First-principles data

Formula, Space group, Case, Theory, Largest single-site spin moment (m_max) [μB], observed
triclinic FeO₄W, #2, at the lattice parameters of CuWO₄, DFT-r2SCAN, 3.639, "FeO4W (P2/c): ordered moment = 4.75 μB (for Fe, at 30 K, by neutron diffraction, on a powder)"